DFT results

When Pt_Co^0 in NbCo4Pt [F-43m] (24-atom cell) is calculated with vdW-DF2, the electronic density of states near the Fermi level (within about 0.4 eV) is 1.471 states/eV per atom, the spin polarization around the Fermi energy is -50.81 %, the net spin magnetisation per cell is 14.21 μB and the largest local magnetic moment (spin contribution) is 1.034 μB.

Experimentally, LaYO3 (Pnma) has a = 5.89, b = 6.086, c = 8.511 Å (orthorhombic perovskite, Pbnm setting, on the paper's own axes). We ran DFT-PBEsol on perovskite lanthanum yttrium oxide and found that its density is 6.133 g cm⁻³, its mean nearest-neighbour (NN) spacing is 2.261 Å, its unit-cell edge length a is 6.041 Å, its cell length b is 8.467 Å, its c is 5.840 Å and its average distance between Y and its 6 nearest neighbours is 2.250 Å.

We ran DFT-HSE06 on Si4As3NO2 [P1] and found that its formation energy is -0.89 eV/atom.

We ran r2SCAN+rVV10 on CoAu2AgIn [P3m1] and found that its electronic density of states near the Fermi level (within about 0.2 eV) is 0.374 states/eV per atom, its spin polarization around the Fermi energy is -22.08 % and its largest local magnetic moment (spin contribution) is 1.991 μB.

When a (010)-oriented cotunnite-type europium dichloride surface (8.8 Å film) is calculated with vdW-DF2, the largest local magnetic moment (spin contribution) is 6.654 μB.

When Hf3ZrO [P1] is calculated with DFT (LDA), the electronic density of states near the Fermi level (within about 0.4 eV) is 0.678 states/eV per atom.

When the (010) surface of InAuAs2 [C2/m] (3.7 Å film) is calculated with HISS, the computed electronic band gap is 0.72 eV.

When the (110) surface of La2AuGe [P4/mmm] (10.3 Å film) is calculated with BLYP (remark: doubtful: it includes the strain energy of another functional's geometry), the E_surf is 0.54 J m-2.